First-principles data

At the HSE12s level, ZrNi₂Si₂ in I4/mmm, No. 139 (-1.5% biaxial strain in the (110) plane) (remark: without LO-TO splitting) shows an ω_max(Γ) of 505 1/cm.
According to r²SCAN, SrK2SiS3Se in P1 has a CBM effective mass of 0.36 m₀.
According to HSE06, Mg2CoPtCu4 in I4/mmm (remark: not the ground state) has an atomic volume of 13.8 Å3/atom.
According to TM, Al₂InP₃ in P6₃22, No. 182 (-3.6% biaxial strain in the (10-10) plane, other dimensions held) has a density of states N(E) averaged over approximately E_F ± 0.4 eV of 0.250 states/eV per atom, an energy difference ΔE with respect to the unstrained lattice of 37.46 meV/atom and an average in-plane stress (tensile positive) of -10.47 GPa.
At the PBEsol+D3(BJ) level, RbNa₂CuS₂ in I4/mmm, No. 139 shows a CBM effective mass of 0.37 m₀.
According to MACE-MPA-0 (machine-learned potential), TaNbCo2Si2 in P-4m2 (-0.75% biaxial strain in the (001) plane) has an energy difference ΔE with respect to the unstrained lattice of 1.605 meV/atom and an average in-plane stress (tensile positive) of -2.256 GPa.
According to PET-OMAD-S (machine-learned potential), ZrSe₂ in P2₁/m, No. 11 has an atomic volume of 22.3 Å3/atom.
According to HSE06, TiPdGe in P-62m (-0.5% uniaxial strain along [11-20]) has a density of states N(E) averaged over approximately E_F ± 0.2 eV of 0.226 states/eV per atom, an energy difference ΔE with respect to the unstrained lattice of 0.215 meV/atom and an axial stress under uniaxial loading (tensile positive) of -0.878 GPa.
According to PBEsol, Ta2Ti2CN in P-3m1 (remark: without LO-TO splitting) has an ω_max(Γ) of 683 1/cm.
At the PBEsol level, IrNi3 in Pm-3m (remark: doubtful) shows an average band velocity magnitude at E_F of 2.410 10⁵ m/s.
At the BEEF-vdW level, MgO (+2.4% biaxial strain in the (110) plane) shows an energy difference ΔE with respect to the unstrained lattice of 11.54 meV/atom and an average in-plane stress (tensile positive) of 7.996 GPa.
At the r²SCAN+D3(BJ) level, Mg2SeTe in R3m shows an atomic volume of 29.4 Å3/atom.
At the PBEsol level, CaTaN₂ in R3̄m, No. 166 shows an elastic modulus C13 of 113.6 GPa, an elastic modulus C33 of 401.5 GPa, an elastic modulus C44 of 155.8 GPa, a free-carrier plasma energy averaged over all directions of 5.444 eV, an intraband plasma frequency ω_p (E ∥ ab) of 5.994 eV and a c-axis Drude plasma frequency of 4.132 eV.
According to r²SCAN, HfTi₂ in P6/mmm, No. 191 (remark: without LO-TO splitting) has an ω_max(Γ) of 181 1/cm.
According to r²SCAN+D3(BJ), CN₆O in Pnma, No. 62 (at 4 GPa) has a longest N–X distance (X = first-shell neighbor) of 1.391 angstrom and a ΔV/V_0 of -16.94 %.
According to r²SCAN, LaFe₂Al in R3̄m, No. 166 has a magnetic moment of 0.97 Bohr magnetons per atom.
According to HSE06, RuIrAu₂ in I4̄m2, No. 119 has a density of states N(E) averaged over approximately E_F ± 0.2 eV of 0.778 states/eV per atom, an average band velocity magnitude at E_F of 3.609 10⁵ m/s, a G_VRH of 63.70 GPa, a modulus of elasticity (Hill average) of 176.1 GPa, an elastic modulus C11 of 317.8 GPa and an elastic modulus C12 of 218.9 GPa.
According to SOGGA, NaYS₂ in P3̄m1, No. 164 has an atomic volume of 22.3 Å3/atom. Experiment gives NaYS2 (R-3m) a volume of 22.49 Å³/atom (302 K, diffraction).
At the r²SCAN level, InHOSe in P2₁/m, No. 11 (remark: without LO-TO splitting) shows an ω_max(Γ) of 3526 1/cm.
According to PBEsol, Ca₂CoO₃ in P3̄m1, No. 164 has an atomic volume of 11.8 Å3/atom. Measurements on Ca2CoO3 (Cm) find a volume of 19.71 Å³/atom (diffraction).
At the PBEsol level, CuBTe₂ in I4̄2d, No. 122 shows a Debye temperature Θ_D from the average sound velocity of 315.1 K.
At the SG4 level, KGeAs in R3m, No. 160 shows an orientationally averaged effective hole mass (harmonic average) of 0.272 m₀, a G_VRH of 23.15 GPa, a modulus of elasticity (Hill average) of 56.84 GPa, an elastic modulus C11 of 75.86 GPa and an elastic modulus C12 of 20.59 GPa.
According to HISS, Sc₃HfZr₂Ni₆ in C2/m, No. 12 (+2% biaxial strain in the (001) plane) has a theoretical energy band gap of 0.00 eV.
At the r²SCAN+rVV10 level, Ba₂LaRuO₆ in P1̄, No. 2 (+1% biaxial strain in the (100) plane, other dimensions held) (remark: not the ground state) shows a magnetic moment of 0.30 Bohr magnetons per atom.